formula; symmetry; system; theory; calculated band gap [eV]; measured
6H-ZnS(10-10) slab; -; 7.7 Å thick film; HSE06@PBE; 2.1; bulk ZnS (6H, P63mc): band gap 3.84 eV
GaRu3(0001) slab; P63/mmc; 8.6 Å thick film; DFT-LDA; 0.0; -
W3MoS8; Cm; sheet, 1 layer; HSE06 hybrid DFT; 2.5; Mo0.25W0.75S2 (alloy, P63/mmc): band gap 2.27 eV (1 layer, 300 K, scanning tunnelling spectroscopy)
TaLaO4; C2/m; -; HSE06@PBE; 5.5; -
FeSi-type OsSi; P213; (001) surface, 7.2 Å film; PW91; 0.0; bulk OsSi (P213): band gap 0.34 eV (direct)
BP; P63/mmc; 2D slab, 1-layer-thick film; HSEsol; 1.3; bulk BP (zincblende, F-43m): band gap 2.1 eV (300 K)
CaSbAsO6; P312; -; HSE06@PBE; 5.0; -
Al; Fm-3m; (110) surface, 9.9 Å film; DFT (PBEsol); 0.0; bulk Al (Fm-3m): band gap 0 eV (a metal, no gap)
PtKCsCl3Br3(11-20) slab; R3m; 11.2 Å thick film; DFT (PBE); 1.7; -
Ta2NbW3C5; P1; -; revPBE; 0.0; -
ThCr2Si2-type Co2ScSi2(100) slab; -; 3.7 Å thick film; DFT (PBEsol); 0.0; -
B-Ta2O5; -; -; HSE06@PBE; 5.0; Ta2O5 (phase not stated): band gap 3.9 eV